Simulation summary

Ti4AuInC2 (space group P-6m2), Al substituting for In, 1 in 4 by DFT-PBEsol -> density of states within about 0.4 eV of the Fermi level 0.586 states/eV per atom
CaLa2As2 (space group P4/mbm), (100) surface, 4.0 Å film by PET-OMat-S (machine-learned potential) -> surface energy 1.01 J/m²
BiCuRb2Cs3Sb (space group R3m, no. 160) by DFT-PBEsol -> formation energy -0.34 eV per atom
HfBa2Se4 (space group P21/m, no. 11), neutral vacant selenium site (Va_Se) (site 1 of 3), simulation box of 28 atoms by optB88-vdW -> theoretical widest gap near the Fermi level 1.754 eV, theoretical gap between filled and empty levels 0.460 eV
TbC3O6H3 (space group R3m, no. 160), neutral vacant oxygen site (Va_O) (3-fold site), simulation box of 26 atoms by DFT-r2SCAN -> density of states within about 0.4 eV of the Fermi level 0.170 states/eV per atom, spin polarisation near the Fermi level -84.52 %, net spin moment of the cell 12 μB, largest spin moment on one atom 5.820 μB
CuIrHfSc(110) surface (space group F-43m, no. 216), 11.4 Å slab by DFT-r2SCAN -> mean distance to the nearest neighbour 2.704 Å, distance between the film's outermost nuclei 9.419 Å, shortest distance between two atoms 2.585 Å
SrCuTeO6 (space group P312), neutral Li interstitial, 27-atom cell, from the pure elements by DFT-HSE06 (remark: doubtful: it includes the strain energy of another functional's geometry) -> formation energy -4.92 eV
AgAuZr6(100) surface (space group I4/mmm, no. 139), 4.5 Å slab by DFT-r2SCAN -> density of states within about 0.2 eV of the Fermi level 1.089 states/eV per atom
Ga3Ta2Hf3 (space group P63/mcm, no. 193), silicon incorporated on the gallium sublattice (Si_Ga), 1 out of 12 by DFT-HSE06 -> density of states within about 0.4 eV of the Fermi level 0.328 states/eV per atom
β-lead dioxide(110) surface, 7.1 Å slab by optB86b-vdW -> ionization potential 7.76 eV
Sn2Si5CGe6 (space group P1, no. 1), neutral interstitial silicon (Si_i), 28 atoms per supercell, pure elements as reference by DFT-HSE06 (remark: doubtful: it includes the strain energy of another functional's geometry) -> formation energy 0.58 eV
ErH3O3(0001) surface (space group P63/m, no. 176), 5.2 Å slab by DFT-r2SCAN (remark: not the ground state; doubtful: the run may have ended in a false, metastable or unconverged electronic or spin state) -> surface energy 0.85 J/m²
Hf2ScN3 (space group P-3m1, no. 164) by PET-OMat-S (machine-learned potential) -> lowest optical phonon at the zone centre (negative if imaginary) 103.9 cm⁻¹
ordered Cd0.25Hg0.75S (space group P-43m, no. 215) by PET-MAD-S 1.6 (machine-learned potential) -> volume 26.0 Å³ per atom
AgCs2Cl7(010) surface (space group I4/mmm, no. 139), 11.3 Å slab by DFT-HSE06 -> electron affinity 5.80 eV
K2HN3C3O3 (space group Cmcm, no. 63), silicon incorporated on the carbon sublattice (Si_C) (site 2 of 2), 1 out of 6 by DFT-HSE06 -> theoretical widest gap near the Fermi level 5.605 eV, theoretical gap between filled and empty levels 5.605 eV [expt.: undoped K2HN3C3O3 (Cmcm): optical gap 4.94 eV (UV absorption cut-off edge)]
PdSeI2(010) surface (space group P-1, no. 2), 12.8 Å slab by DFT-r2SCAN -> theoretical band gap 0.00 eV
ordered AlP0.75As0.25 (space group P3m1, no. 156), silicon incorporated on the arsenic sublattice (Si_As), 1 out of 4 by r2SCAN+rVV10 (remark: doubtful: the moment doesn't fit the electron count, so bands are partly filled on this k-mesh) -> theoretical widest gap near the Fermi level 1.325 eV, theoretical gap between filled and empty levels 0.000 eV
Mo5V6Ti (space group Cmmm, no. 65) by r2SCAN+SOC -> formation energy -0.10 eV per atom
ZnCd5S6 (space group Pm, no. 6), neutral interstitial cadmium (Cd_i), 24 atoms per supercell, pure elements as reference by MACE-MPA-0 (machine-learned potential) -> formation energy 2.42 eV
D024 Pd3Ti by v2-sregTM -> density of states within about 0.4 eV of the Fermi level 0.476 states/eV per atom
TiHf2N3 (space group P21/m, no. 11) by PET-OMAD-S (machine-learned potential) -> volume 10.7 Å³ per atom
SnGe2Se2Te (space group Cmc21, no. 36) by DFT (LDA) -> theoretical band gap 0.72 eV
W3NbSe7Te (space group P3m1, no. 156), sulfur incorporated on the selenium sublattice (S_Se) (site 4 of 7), 1 out of 21 by rVV10 -> substitution energy -0.65 eV